DFT results

formula	space group	method	remark	formation energy [eV atom⁻¹]	experiment
Ti3NiSi4	Pm, No. 6	DFT-LDA	doubtful: it includes the strain energy of another functional's geometry	-0.6	-
B2 NiAl	Pm-3m	GGA-PBE	doubtful: it includes the strain energy of another functional's geometry	-0.6	formation enthalpy = -28.1 kcal/mol (298 K)
ZrHfO4	I41/a	rSCAN	doubtful: it includes the strain energy of another functional's geometry	-3.8	-
Ti2Cu12AlNi	Fmm2	GGA-PBEsol	-	-0.1	-
ordered W0.5Mo0.5Si2	P4/mmm, No. 123	GGA-PBEsol	-	-0.5	-
Pb3ZrHf2O9	Amm2, No. 38	GGA-PBE	doubtful: it includes the strain energy of another functional's geometry	-2.6	-
GaAlNP	Pmn2_1, No. 31	SCAN	doubtful: it includes the strain energy of another functional's geometry	-0.5	-
NaYF4	R-3m, No. 166	PET-MAD-S 1.6 (machine-learned potential)	-	-4.0	NaYF4 (alloy, P-6): formation enthalpy = -2311 kJ/mol (298 K, oxide melt solution calorimetry)
ordered Hf0.5Ti0.5SSe	Cm, No. 8	r²SCAN+rVV10	-	-1.6	-
SnSiO4	C2221	GGA-PBE	doubtful: it includes the strain energy of another functional's geometry	-2.1	-
Hf2PbSiO8	I-4m2	MACE-MPA-0+D3(BJ) (machine-learned potential)	-	-2.8	-
chalcopyrite LiGaTe2	-	PET-MAD-S 1.6 (machine-learned potential)	-	-0.8	-